Computed values

| Formula | Symmetry | Theory | Volume per atom [A^3/atom] | experimental value |
|---|---|---|---|---|
| RbSn2(PO4)3 | R-3 | r2SCAN meta-GGA | 13.4 | volume 13.39 Å³/atom (293 K, diffraction) |